First-principles data

BaAl2HfO6 (P4/mmm) by MACE-MPA-0 (machine-learned potential) → C44 94.05 GPa, νH 0.286, polycrystalline longitudinal elastic wave velocity vl 6.481 km s⁻¹, shear sound speed (polycrystalline) 3.549 km s⁻¹, elastic Debye temperature θD 532.2 K
BaNi2PAs (P4mm), spins alternating (100) planes by TPSS (remark: doubtful: it includes the strain energy of another functional's geometry) → E − E(FM start) 8.62 meV per Ni atom
fluorite-type SrCl2 (Fm-3m) by PBEsol → V/N 27.5 Å³ per atom [measured: volume = 28.23 Å³/atom (diffraction)]
MnNiP2S6 (C2) by rev-vdW-DF2 (remark: doubtful: the gap is so narrow that the bands may be inverted) → electron effective mass m* 1.08 mₑ
PdIr3GeSi (Pmma) by PBE → N(E) within ~0.4 eV of EF 0.567 states/eV per atom
TiSnSi2O8 (P-4m2) by PBE+U → theoretical energy gap 3.45 eV
GeSi2O6 (C222) by B3LYP → theoretical energy gap 6.55 eV
monoclinic HfO2 by LDA → formation energy -4.05 eV per atom [measured: formation enthalpy = -1144.7 kJ/mol (monoclinic, 298 K)]
lanthanum yttrium aluminum oxide La2YAlO6 (R-3) by LDA → V/N 12.6 Å³ per atom
CSiO4 (I41md), +1.2% uniaxial strain along [110] by HSE06@PBE → theoretical energy gap 7.05 eV
zinc oxide ZnO, +2% uniaxial strain along [0001] by PBE (remark: without LO-TO splitting) → maximum zone-center phonon frequency (no LO-TO splitting) 506 cm-1 [measured: unstrained ZnO (P63mc): highest zone-centre phonon = 551.7 cm⁻¹ (single crystal, 10 K, inelastic neutron scattering)]
Sb2STe2, sheet, +1.2% biaxial strain in its plane by PET-OMAD-S (machine-learned potential) → energy difference ΔE with respect to the unstrained lattice 1.218 meV/atom, avg. in-plane σ2D (tension > 0) 0.525 N/m
bcc Pt by PBE → N(E) within ~0.2 eV of EF 0.959 states/eV per atom
cadmium tin oxide CdSnO2 (I4mm), on the lattice of CuSnO2 by LDA → C11 146.0 GPa, C12 222.3 GPa, C13 198.7 GPa, C33 289.6 GPa, C44 -21.41 GPa
Cu2InGaO4 (P-3m1), +3.38% shear strain between [1-100] and [0001] by PBEsol → lowest optical phonon frequency at Γ (imaginary shown as negative) 41.47 cm-1
fluorite-type PtSn2 (Fm-3m) by PBEsol → N(E) within ~0.2 eV of EF 0.347 states/eV per atom, mean Fermi velocity ⟨vF⟩ 8.810 10⁵ m/s, VRH shear modulus G 26.91 GPa, isotropic Young's modulus in the Voigt–Reuss–Hill (VRH) scheme 74.46 GPa, C11 149.9 GPa, C12 84.67 GPa
Li-Mg-Pt compound LiMgPt4 (P-6) by MACE-MPA-0 (machine-learned potential) → VRH shear modulus G 50.71 GPa, isotropic Young's modulus in the Voigt–Reuss–Hill (VRH) scheme 137.1 GPa, C11 262.3 GPa, C12 133.5 GPa, C13 94.60 GPa, C33 229.2 GPa
ruthenium telluride RuTe2 (Pa-3) by r²SCAN → lowest optical phonon frequency at Γ (imaginary shown as negative) 104.8 cm-1
In4PO4I (C2/m) by r²SCAN → min. P–1NN distance 2.635 Å, d_max from P to its first coordination shell 2.635 Å
TaNS (P21/c) by r²SCAN → mean S-site bond distance (CN = 3) 2.524 Å
V3CN2 (C2/m) by PET-OMat-S (machine-learned potential) (remark: without LO-TO splitting) → maximum zone-center phonon frequency (no LO-TO splitting) 693 cm-1
BiSbSe3, 2D form, +2% uniaxial strain along a shortest lattice vector, other dimensions held by PBEsol → electron affinity χ 5.17 eV
cadmium zinc selenide CdZnSe2 (P63mc) by PBEsol (remark: without LO-TO splitting) → maximum zone-center phonon frequency (no LO-TO splitting) 232 cm-1
Pd-Cu-In compound PdCu7In4 (P-3m1) by PET-OMat-S (machine-learned potential) (remark: without LO-TO splitting) → maximum zone-center phonon frequency (no LO-TO splitting) 183 cm-1
Al2AsSb (R3m) by PET-MAD-S 1.6 (machine-learned potential) → lowest optical phonon frequency at Γ (imaginary shown as negative) 62.24 cm-1
W2SSe3 (P-6m2) by rev-vdW-DF2 → theoretical direct gap Eg,dir 0.730 eV
PtNiSi2 (Pmc21), +2.4% uniaxial strain along [010] by r²SCAN → d_max from Si to its first coordination shell 2.736 Å, average strain perpendicular to the loading direction -0.738 %
Cd4SeTe3 (C2/m) by PET-OMAD-S (machine-learned potential) → formation energy -0.31 eV per atom
lanthanum yttrium titanium oxide La2YTi3O9 (P-3m1), at 2 GPa by PET-OMat-S (machine-learned potential) → V/N 12.1 Å³ per atom
MgSn2O3 (Cmc21) by PBEsol → V/N 17.0 Å³ per atom
tantalum tungsten molybdenum silicide Ta2WMoSi8 (Cmm2) by PBE → N(E) within ~0.4 eV of EF 0.246 states/eV per atom
zirconium nickel telluride Zr6NiTe2 (P-62m), -0.8% biaxial strain in the (10-10) plane by LDA → c 3.606 Å, volumetric mass density 7.946 g/cm3, nearest-neighbor distance averaged over all atoms 2.760 Å, min. Ni–1NN distance 2.556 Å, d_max from Ni to its first coordination shell 2.565 Å, (10-10) out-of-plane strain 0.653 %